Computed values

Crystal & Symmetry & Case & Theory & Result & experimental value \\
\hline
BaMgB2O5 & C2 & - & r2SCAN, of the electrons alone & Δn 0.087; RI 1.656 & - \\
BaSn2Bi2Sb2 & R-3m & - & HSE06 & calculated bandgap 0.00 eV & - \\
MgPt2Zn & P4/mmm & - & PBEsol & electron-phonon resistivity at 300 K 3.4 μΩ·cm & - \\
CsPbClF2 & I4mm & - & HSE06 & calculated minimum direct energy gap 5.35 eV & - \\
Ba(BH4)I & R3m & - & r2SCAN, for one domain at 0 K & magnitude of the longitudinal piezoelectric coefficient d_33 along c 26.9 pC/N & - \\
Ti2NiB2H & Cmmm & - & PBE & volume per atom 9.1 A^3/atom & - \\
CuAl2AsSe2 & I-4m2 & - & r2SCAN & hole drift mobility along the second-best axis at room temperature from AMSET 55 cm2/V·s; fraction of hole scattering due to polar phonons in the pure crystal at room temperature 92 %; AMSET-predicted p-type electrical conductivity at a carrier density of 10¹⁹ cm⁻³ and T = 300 K 44 S/cm; hole mobility at p = 10¹⁹ cm⁻³ and 300 K (AMSET) 27 cm2/V·s & - \\
NbCuP2 & I-42d & - & r2SCAN & formation energy per atom -0.15 eV per atom & - \\
Ca2AcAsO6 & R3 & - & PBEsol & formation energy per atom -2.67 eV per atom & - \\
Pt3In2Al & P6/mmm & - & r2SCAN & net magnetic moment μ 0.00 μB per atom & - \\
TaNbTe4 & P2/m & - & LDA & net magnetic moment μ 0.00 μB per atom & - \\
CsBeB3N4 & P6_3/mmc & - & r2SCAN & formation energy per atom -1.24 eV per atom & - \\
Cr2UO6 & P-31m & - & r2SCAN+U & maximum local magnetic moment 2.36 μB; magnetic polarization J 0.00 T; min(E_non-FM) − E_FM -37 meV per magnetic atom & - \\
AgCdSb & F-43m & - & r2SCAN+rVV10 & crystallographic density D_x 7.98 g/cc; E_hull (compound itself excluded from the hull) 70 meV atom⁻¹; atomization energy per atom 2.42 eV per atom; DOS at E_F 0.28 per eV per atom & - \\
Tl2CuScBr6 & Fm-3m & - & r2SCAN, averaged at 300 K & direction-averaged hole mass 1.627 m_0 & - \\
α-CuGaO2 & - & - & r2SCAN & direction-averaged phonon thermal conductivity of the isotopically pure crystal at room temperature from the Boltzmann transport equation with r2SCAN 30.18 W/(m K); four-phonon (4ph) share of scattering among the phonons responsible for heat transport at room temperature from the Peierls–Boltzmann equation in r2SCAN 15 %; r2SCAN isotope effect P = (κ_pure − κ_nat)/κ_nat on the lattice thermal conductivity at room temperature 1.8 % & - \\
ScHfP2 & R-3m & - & r2SCAN & r2SCAN electron-phonon resistivity at room temperature in the lowest-resistivity direction 16.73 μΩ·cm; ratio of the largest to the smallest principal resistivity calculated with r2SCAN 1.07; Ziman resistivity ρ_e-ph at T = 77 K (r²SCAN) 2.30 μΩ·cm; r2SCAN relative temperature coefficient of the electron-phonon resistivity, d(ln ρ)/dT, at room temperature 0.38 % per K; Drude mean free time of electrons at room temperature from the r2SCAN functional 9.3 fs; plasma energy ħω_p (r2SCAN) 5.56 eV & - \\
SrHfP2 & R-3m & - & r2SCAN & crystallographic density D_x 6.00 g/cc; E_hull (compound itself excluded from the hull) -62 meV atom⁻¹; DOS at E_F 0.09 per eV per atom & - \\
CsCuHfTe3 & Cmcm & - & HSE06 & calculated minimum direct energy gap 0.33 eV & - \\
LuAuSi & P-6m2 & - & r2SCAN & volume per atom 19.1 A^3/atom & volume 18.79 Å³/atom (diffraction) \\
BaZnGe & P6_3/mmc & - & r2SCAN & flat-surface solar absorptance 57 %; −ε′/ε″ (633 nm) 0.00; reflectance at 633 nm 47 %; visible light transmittance of a film 10 nm thick 40 % & - \\
SrPoO3 & R3c & - & r2SCAN & m_e* 0.78 m_0 & - \\
PbHfO3 & R3c & - & PBEsol & net magnetic moment μ 0.00 μB per atom & - \\
LaIn3 & Pm-3m & - & r2SCAN+rVV10 & crystallographic density D_x 7.55 g/cc; atomization energy per atom 3.64 eV per atom; DOS at E_F 0.57 per eV per atom & - \\
LaCuSe2 & P2_1/c & - & r2SCAN & net magnetic moment μ 0.00 μB per atom & - \\
NaLi2NbSe4 & C2/m & - & r2SCAN+rVV10 & crystallographic density D_x 4.37 g/cc; E_hull (compound itself excluded from the hull) 23 meV atom⁻¹; atomization energy per atom 3.90 eV per atom & - \\
Li4RuH5 & I4/m & - & r2SCAN & volume per atom 7.9 A^3/atom & - \\
CsNaHfO3 & I4mm & - & r2SCAN & static relative permittivity 10.2 & - \\
WI6 & R-3 & - & HSE06 & calculated bandgap 0.12 eV & - \\
Li3WO3N & P6_3mc & temperature: 300 & r2SCAN & maximum directional lattice thermal conductivity at room temperature from the Boltzmann transport equation with r2SCAN 17.44 W/(m K); direction-averaged phonon thermal conductivity of the isotopically pure crystal at room temperature from the Boltzmann transport equation with r2SCAN 12.79 W/(m K); four-phonon (4ph) share of scattering among the phonons responsible for heat transport at room temperature from the Peierls–Boltzmann equation in r2SCAN 6 %; Λ at κ_cum/κ_L = 0.5 (r2SCAN phonon BTE, 300 K) 63.9 nm; lattice thermal conductivity along the a axis at room temperature from the Boltzmann transport equation with r2SCAN 10.10 W/(m K); BTE-calculated b-direction phonon thermal conductivity κ_ph at room temperature in r2SCAN 10.10 W/(m K) & - \\
LiBiTe2 & R-3m & - & r2SCAN, averaged at 300 K & direction-averaged hole mass 0.645 m_0 & - \\
SnH2B2O5 & Cm & wavelength: 1064 & at 1064 nm, r2SCAN carried to HSE06's gap by Miller's rule & maximum phase-matched d_eff at 1064 nm 1.40 pm/V; NLO FOM d²/n³ (phase-matched, 1064 nm) 0.325 pm²/V²; Kurtz–Perry effective NLO coefficient d_KP at a fundamental wavelength of 1064 nm 1.46 pm/V; largest nonlinear optical coefficient d at 1064 nm with all waves polarised in the same direction 2.77 pm/V & - \\